In the lab, Ca3V2O8 (R3c) shows an optical gap of 3.55 eV (powder, UV-vis diffuse reflectance onset). Within r2SCAN, Ca3V2O8 (space group C2/m) is found to have a computed band gap Eg of 3.88 eV.